CuAlO2 [P3m1], at 4 GPa | PBEsol+U | volume per atom 11 Å³/atom [observed: CuAlO2 (R-3m) at ambient pressure: volume = 10.04 Å³/atom (diffraction)]